Q: What does HSE06@PBE give for Ag3AsSe3 [#161] ((0001) in-plane biaxial strain of -2%)?
A: The calculated band gap is 1.36 eV.

Q: What does DFT-PBE give for ordered GeS0.2Se0.2Te0.6 [#8]?
A: The calculated band gap is 0.59 eV.

Task: estimate the DFT-PBEsol result for RuSnS4 [#65].
Answer: calculated band gap 0.00 eV

Task: estimate the rev-vdW-DF2 result for KScZr2O6 [#121] (at 4.5 GPa).
Answer: calculated band gap 3.24 eV

Task: estimate the HSE06@PBE result for ordered Ga1.5In0.5O3 [#146].
Answer: calculated band gap 3.77 eV
Experimentally, Ga1.5In0.5O3 (alloy) has a band gap of 4.55 eV (PLD film).

Task: estimate the HSEsol result for Y3InO [Pm-3m].
Answer: calculated band gap 0.00 eV

Q: What does DFT (LDA) give for Ba2PbWO6 [I4/m]?
A: The calculated band gap is 2.03 eV.

Task: estimate the DFT-r2SCAN result for ordered Hf0.25Zr0.75O2 [#38] (+0.5% uniaxial strain parallel to [100]).
Answer: calculated band gap 4.66 eV

Task: estimate the DFT-PBE result for SrNiO2 [Cmcm] (no spin).
Answer: calculated band gap 0.00 eV

Q: What does optB88-vdW give for CoPd2Fe [#10]?
A: The calculated band gap is 0.00 eV.

Task: estimate the HSE06@PBE result for In2AlP3 [#156].
Answer: calculated band gap 1.94 eV

Task: estimate the r2SCAN+D3(BJ)-ATM+SOC result for Hf8Mo4CN3 [#164].
Answer: calculated band gap 0.00 eV

Q: What does PBE+D3(BJ) give for monoclinic NaOH (-2% uniaxial strain parallel to [100])?
A: The calculated band gap is 2.85 eV.

Q: What does GW (G0W0@PBE) give for Na2HCl [#166]?
A: The calculated band gap is 6.52 eV.

Q: What does HSE06@PBE give for Si6GeC5 [#157] (remark: doubtful: the k-points may have missed a band edge, or a crossing of bands)?
A: The calculated band gap is 2.34 eV.

Q: What does HSE06@PBE give for a 2D slab of ordered GaSe0.5S0.5?
A: The calculated band gap is 3.17 eV.

Task: estimate the HSE06@PBE result for MgZn2O3 [P3m1].
Answer: calculated band gap 3.05 eV
As measured, MgZn2O3 (alloy, P63mc) has a band gap of 3.99 eV (film, optical transmission).

Q: What does DFT-HSE06 give for NiTa2O6 [#2]?
A: The calculated band gap is 4.09 eV.

Task: estimate the DFT-PBEsol result for ordered Hg0.5Zn0.5Te [#3] (remark: doubtful: the gap is so narrow that the bands may be crossed or inverted).
Answer: calculated band gap 0.03 eV

Q: What does HSEsol give for KYZr2O6 [#38]?
A: The calculated band gap is 5.18 eV.

Task: estimate the DFT-PBE result for Ba2ScTaO6 [#225] (lattice parameters set to Ba2YTaO6 values).
Answer: calculated band gap 2.82 eV
When unstrained Ba2ScTaO6 (Fm-3m) is measured, the band gap is 4.66 eV (powder, diffuse reflectance).

Task: estimate the DFT-PBE result for CdZnSSe [P3m1] (+2.4% biaxial strain in the (0001) plane, other dimensions held).
Answer: calculated band gap 0.98 eV
Experimentally, Cd0.5Zn0.5S0.5Se0.5 (wurtzite, P63mc) has a band gap of 2.45 eV (film, 300 K, optical transmission).

Task: estimate the rSCAN result for ordered Zr0.5Hf0.5Si [#59] (lattice parameters set to ZrTiSi2 values).
Answer: calculated band gap 0.00 eV

Q: What does GW (G0W0@LDA) give for t-HfO2?
A: The calculated band gap is 6.55 eV.
When HfO2 (phase not stated) is measured, the band gap is 5.9 eV.

Task: estimate the DFT-r2SCAN result for spinel CuTi2S4 (+2% biaxial strain in (001), no Poisson relaxation).
Answer: calculated band gap 0.00 eV
Measurements on unstrained CuTi2S4 (spinel, Fd-3m) find a band gap of 0 eV (metallic, no gap).

Q: What does DFT-r2SCAN give for ScBN2 [#160] (lattice parameters set to InBN2 values)?
A: The calculated band gap is 2.76 eV.

Q: What does PBE+D3(BJ) give for Cu3SbS4 [#160] (at 1.5 GPa)?
A: The calculated band gap is 0.00 eV.
As measured, Cu3SbS4 (famatinite, I-42m) at ambient pressure has a band gap of 0.74 eV (298 K).

Q: What does DFT-HSE06 give for HgSnS2 [#187]?
A: The calculated band gap is 0.00 eV.

Q: What does GLLB-SC give for a 2D slab of Ge2BiSb3Te8 (in-plane εxx = εyy = +0.75%)?
A: The calculated band gap is 0.56 eV.

Q: What does DFT (LDA) give for Pb2RuSnO6 [#123]?
A: The calculated band gap is 0.00 eV.

Q: What does DFT-PBE give for Ta3VSe10 [Pm]?
A: The calculated band gap is 0.00 eV.

Task: estimate the DFT-HSE06 result for 2H-Si0.5Ge0.5.
Answer: calculated band gap 0.99 eV
Experimentally, Si0.5Ge0.5 (alloy, amorphous) has an optical gap of 1.45 eV (film, hydrogenated a-Si,Ge:H, about 50 at.% Ge, glow discharge, Tauc plot).